Simulation summary

| compound | symmetry | measured | theory | remark | result |
|---|---|---|---|---|---|
| monoclinic Zn4MnSe5 | Cm, #8 | - | r2SCAN and PBEsol+U | - | ε_∞ 7.13; ionic part of the relative permittivity 2.98; index of refraction 2.67; birefringence Δn 0.005; normal-incidence reflectance below the band gap 0.207; optical polarizability 37.2 Å³ per formula unit |
| monoclinic C4H5LiO2 | C2/c, #15 | - | r2SCAN and r2SCAN+rVV10 | - | ε_∞ 2.55; ionic part of the relative permittivity 0.99; index of refraction 1.60; birefringence Δn 0.285; normal-incidence reflectance below the band gap 0.053; optical polarizability 8.87 Å³ per formula unit |
| triclinic Sr4PtZr3O12 | P-1, #2 | - | r2SCAN | - | ε_∞ 4.75; ionic part of the relative permittivity 23.0; index of refraction 2.18; birefringence Δn 0.014; normal-incidence reflectance below the band gap 0.138; optical polarizability 35.7 Å³ per formula unit |
| YSbO4 | P21/c | - | r2SCAN | - | ε_∞ 4.02; ionic part of the relative permittivity 10.6; index of refraction 2.00; birefringence Δn 0.053; normal-incidence reflectance below the band gap 0.112; optical polarizability 8.97 Å³ per formula unit |
| trigonal BaAgRhF6 | P312, #149 | - | r2SCAN | has imaginary modes | ε_∞ 2.54; index of refraction 1.59; birefringence Δn 0.072; normal-incidence reflectance below the band gap 0.052; optical polarizability 12.7 Å³ per formula unit; max. polar LO freq. 549 cm⁻¹ |
| tetragonal Rb2TeBr6 | - | - | HSE06 | - | ε_∞ 3.91; index of refraction 1.98; birefringence Δn 0.009; normal-incidence reflectance below the band gap 0.108; optical polarizability 36.0 Å³ per formula unit |
| orthoferrite YbFeO3 | Pnma, #62 | size of the birefringence 0.042 (orthorhombic perovskite, at 633 nm) | HSE06 | - | ε_∞ 5.04; index of refraction 2.25; birefringence Δn 0.045; normal-incidence reflectance below the band gap 0.147; optical polarizability 7.56 Å³ per formula unit |
| Rb2S2O3·H2O | C2/m | - | HSE06 | - | ε_∞ 2.54; index of refraction 1.59; birefringence Δn 0.082; normal-incidence reflectance below the band gap 0.053; optical polarizability 13.4 Å³ per formula unit |
| orthorhombic AgTaO2(SeO3) | Pbcm, #57 | - | r2SCAN | has imaginary modes | ε_∞ 4.35; index of refraction 2.09; birefringence Δn 0.093; normal-incidence reflectance below the band gap 0.124; optical polarizability 14.4 Å³ per formula unit; max. polar LO freq. 1020 cm⁻¹ |
| AgBiNiF6 | P-31c | - | HSE06 | - | ε_∞ 2.65; index of refraction 1.63; birefringence Δn 0.099; normal-incidence reflectance below the band gap 0.057; optical polarizability 11.6 Å³ per formula unit |
| monoclinic Ni2PtF8 | C2/m, #12 | - | r2SCAN+U and HSE06 | - | ε_∞ 2.80; ionic part of the relative permittivity 2.22; index of refraction 1.67; birefringence Δn 0.104; normal-incidence reflectance below the band gap 0.063; optical polarizability 11.6 Å³ per formula unit |
| CsNiCl3 | P63/mmc | refractive index 1.711 (at 589 nm, in the basal plane, grain immersion in white light) | r2SCAN+U+rVV10 and HSE06 | - | ε_∞ 3.04; ionic part of the relative permittivity 3.03; index of refraction 1.74; birefringence Δn 0.082; normal-incidence reflectance below the band gap 0.073; optical polarizability 12.5 Å³ per formula unit |
| BaTa2O6 | Pmma | - | HSE06 | - | ε_∞ 4.32; index of refraction 2.08; birefringence Δn 0.189; normal-incidence reflectance below the band gap 0.123; optical polarizability 15.9 Å³ per formula unit |
| hexagonal W2MoTe2Se4 | P-6m2, #187 | - | r2SCAN and r2SCAN+rVV10 | - | ε_∞ 12.7; ionic part of the relative permittivity 0.49; index of refraction 3.56; birefringence Δn 1.549; normal-incidence reflectance below the band gap 0.315; optical polarizability 39.1 Å³ per formula unit |
| monoclinic Y2CoRhO6 | P2_1/c, #14 | - | HSE06 | - | ε_∞ 5.87; index of refraction 2.42; birefringence Δn 0.076; normal-incidence reflectance below the band gap 0.173; optical polarizability 16.0 Å³ per formula unit |
| rhombohedral KLi6BiO6 | R-3m, #166 | - | r2SCAN | - | ε_∞ 3.42; ionic part of the relative permittivity 6.08; index of refraction 1.85; birefringence Δn 0.008; normal-incidence reflectance below the band gap 0.089; optical polarizability 15.8 Å³ per formula unit |
| calcium ferrite-type SrSc2O4 | - | - | r2SCAN | - | ε_∞ 4.19; ionic part of the relative permittivity 14.3; index of refraction 2.05; birefringence Δn 0.067; normal-incidence reflectance below the band gap 0.118; optical polarizability 10.7 Å³ per formula unit |
| rhombohedral Ba3Lu4O9 | R3, #146 | - | r2SCAN | - | ε_∞ 4.02; ionic part of the relative permittivity 23.9; index of refraction 2.00; birefringence Δn 0.036; normal-incidence reflectance below the band gap 0.112; optical polarizability 30.9 Å³ per formula unit |
| rhombohedral Y3MoO6 | R-3, #148 | - | r2SCAN+U and HSE06 | - | ε_∞ 3.91; ionic part of the relative permittivity 7.26; index of refraction 1.98; birefringence Δn 0.019; normal-incidence reflectance below the band gap 0.108; optical polarizability 16.7 Å³ per formula unit |
| Cs2HfI6 | Fm-3m | - | r2SCAN and r2SCAN+rVV10 | - | ε_∞ 4.04; ionic part of the relative permittivity 3.31; index of refraction 2.01; birefringence Δn 0.000; normal-incidence reflectance below the band gap 0.113; optical polarizability 46.6 Å³ per formula unit |
| tetragonal CsMnSb | P4/nmm, #129 | - | HSE06 | - | ε_∞ 7.36; index of refraction 2.71; birefringence Δn 0.471; normal-incidence reflectance below the band gap 0.213; optical polarizability 16.2 Å³ per formula unit |
| rhombohedral Ba4AgF10 | R-3m, #166 | - | HSE06 | - | ε_∞ 2.42; index of refraction 1.56; birefringence Δn 0.000; normal-incidence reflectance below the band gap 0.047; optical polarizability 21.2 Å³ per formula unit |
| orthorhombic Cd2Sb2O7 | Imma, #74 | - | HSE06 | - | ε_∞ 3.99; index of refraction 2.00; birefringence Δn 0.028; normal-incidence reflectance below the band gap 0.111; optical polarizability 16.3 Å³ per formula unit |
| monoclinic MgSO4·H2O | C2/c, #15 | refractive index 1.523 (monoclinic, single value listed), size of the birefringence 0.064 (kieserite, at 589 nm) | HSE06 | - | ε_∞ 2.34; index of refraction 1.53; birefringence Δn 0.072; normal-incidence reflectance below the band gap 0.044; optical polarizability 6.56 Å³ per formula unit |
| orthorhombic MgFe2O4 | Cmcm, #63 | MgFe2O4 (magnesioferrite, Fd-3m): refractive index 2.39 (at 589 nm) | HSE06 | - | ε_∞ 5.12; index of refraction 2.26; birefringence Δn 0.047; normal-incidence reflectance below the band gap 0.150; optical polarizability 9.44 Å³ per formula unit |
| cubic SrY2O4 | Fd-3m, #227 | - | r2SCAN | - | ε_∞ 3.49; ionic part of the relative permittivity 9.52; index of refraction 1.87; birefringence Δn 0.000; normal-incidence reflectance below the band gap 0.092; optical polarizability 12.7 Å³ per formula unit |
| monoclinic Sr2Se3 | C2/c, #15 | - | r2SCAN and r2SCAN+rVV10 | - | ε_∞ 7.06; ionic part of the relative permittivity 9.57; index of refraction 2.66; birefringence Δn 1.102; normal-incidence reflectance below the band gap 0.205; optical polarizability 22.5 Å³ per formula unit |
| monoclinic Zn4(P2S6)3 | C2/m, #12 | - | r2SCAN and r2SCAN+rVV10 | - | ε_∞ 4.85; ionic part of the relative permittivity 1.62; index of refraction 2.20; birefringence Δn 0.255; normal-incidence reflectance below the band gap 0.141; optical polarizability 84.1 Å³ per formula unit |
| orthorhombic CaAlPO | Pmc2_1, #26 | - | HSE06 | - | ε_∞ 4.81; index of refraction 2.19; birefringence Δn 0.130; normal-incidence reflectance below the band gap 0.139; optical polarizability 10.2 Å³ per formula unit |
| orthorhombic Ba3SiS5 | Pnma, #62 | - | HSE06 | - | ε_∞ 4.66; index of refraction 2.16; birefringence Δn 0.023; normal-incidence reflectance below the band gap 0.134; optical polarizability 31.7 Å³ per formula unit |
| Al2CO | Pna21 | Al2CO (hexagonal, P63mc): refractive index 2.11 (at 589 nm, in the basal plane) | r2SCAN | - | ε_∞ 4.92; ionic part of the relative permittivity 5.86; index of refraction 2.22; birefringence Δn 0.056; normal-incidence reflectance below the band gap 0.143; optical polarizability 6.02 Å³ per formula unit |
| orthorhombic K2P3 | Fmmm, #69 | - | HSE06 | - | ε_∞ 4.62; index of refraction 2.15; birefringence Δn 0.401; normal-incidence reflectance below the band gap 0.133; optical polarizability 18.3 Å³ per formula unit |